trigonal SrMg₂P₂O₈ [P3̄, #147]
functional: rMS-RPBEl
mean electron effective mass: 0.51 m_e

Sr2CaWO6 [P21/c]
functional: HISS+SOC
calculated widest gap near the Fermi level: 5.471 eV
calculated gap between filled and empty levels: 5.471 eV
lab value: band gap 3.6 eV (powder, diffuse reflectance)

Hf3ZrN4 [R3m], neutral N vacancy (site 3 of 4), 32-atom cell, from the pure elements
functional: DFT (PBEsol)
formation energy: 3.94 eV

Ga2Al2BAs5 [R3m]
functional: DFT (r2SCAN)
formation energy: -0.32 eV/atom